C12H6N2O2S (P21/c): theory against experiment

Volume
- calculated, r2SCAN+D4: 10.8 Å³/atom
- calculated, HSE06+D3: 11.06 Å³/atom
- calculated, rVV10: 10.69 Å³/atom
- calculated, r2SCAN+D3(BJ): 10.73 Å³/atom
- calculated, PET-OMAD-S+D3(BJ) (machine-learned potential): 10.32 Å³/atom
- lab: 10.99 Å³/atom (120 K, diffraction)